Calculated properties

Within DFT-r2SCAN, Y$_2$NiIn (space group P2$_1$/m) is found to have a cell volume per atom of 23.1 Å³/atom.
When unstrained SrHfO3 (cubic perovskite, Pm-3m) is measured, the band gap is 6.1 eV. tetragonal SrHfO$_3$ (-0.75% axial strain in the [110] direction) was studied in DFT-HSE06, where its theoretical band gap equals 5.66 eV.
Nb$_2$MoAl (space group P4/mmm) was studied in DFT-HSE06, where its DOS within ~0.4 eV of E$_F$ equals 0.516 states/eV per atom.
Within DFT-r2SCAN, Pd5AuBi4 (space group Immm) (at 6 GPa) is found to have a first-shell Pd bond distance (max.) of 2.864 angstrom and a ΔV/V$_0$ of -5.098 %.
Fe$_5$BGe$_2$ (space group I4/mcm) was studied in PET-OMat-S (machine-learned potential), where its cell volume per atom equals 11.3 Å³/atom.
Within PET-OMAD-S (machine-learned potential), orthoenstatite-type MgGeO$_3$ (biaxially strained by -1.5% in the (001) plane) is found to have an E(ε) − E(0) of 3.294 meV atom⁻¹ and a direction-averaged in-plane stress σ$_{ip}$ (positive for tension) of -3.140 GPa.
Measurements on unstrained CaMoO4 (I41/a) find a volume of 12.98 Å³/atom (diffraction). powellite (CaMoO$_4$) (biaxially strained by -2% in the (001) plane) was studied in DFT (LDA), where its cell volume per atom equals 11.9 Å³/atom.
As measured, N2 (Pa-3) has an optical gap of 8.5 eV (film, 6 K, VUV absorption). N (space group R$\bar{3}$c) (+1.2% shear, axes [1$\bar{1}$00] and [11$\bar{2}$0]) was studied in GW (G0W0@r2SCAN), where its theoretical band gap equals 13.56 eV.
Ge2Sb4SeTe7 (space group Pm) was studied in r2SCAN+rVV10, where its cell volume per atom equals 30.7 Å³/atom.
NiAl$_4$ (space group I4/m) was studied in DFT-HSE06, where its DOS within ~0.2 eV of E$_F$ equals 0.330 states/eV per atom.
Within DFT-r2SCAN, MoMnOsZn (space group F$\bar{4}$3m) is found to have a DOS within ~0.2 eV of E$_F$ of 0.742 states/eV per atom, an average v$_F$ of 3.525 10⁵ m/s, a spin polarization P close to the Fermi level of 16.50 % and a maximum local spin moment of 3.818 μ_B.
In experiments on unstrained Fe0.25Ni0.75 (Pm-3m), the saturation moment per atom is 1.22 μB (single crystal, 300 K, atomically ordered, volume magnetization). FeNi$_3$ (space group I4/mmm) (in the unit cell of FePd$_3$) was studied in HSEsol, where its net magnetization equals 1.46 μB per atom.
Within WC, MnAl$_2$Ga (space group P6$_3$/mmc) (↑↑↓↓ spin order) is found to have a net magnetization of 0.00 μB per atom.
Within PET-OMAD-S (machine-learned potential), SrSe$_2$ (space group C2/c) is found to have a heat of formation of -1.35 eV per atom.
LaNd2SnO (space group P4/mmm) (+1% biaxial strain in the (001) plane) was studied in HISS, where its theoretical band gap equals 0.00 eV.
Within r2SCAN+SOC, Sc$_4$AgCu$_2$Zn (space group R$\bar{3}$m) is found to have a DOS within ~0.2 eV of E$_F$ of 0.668 states/eV per atom.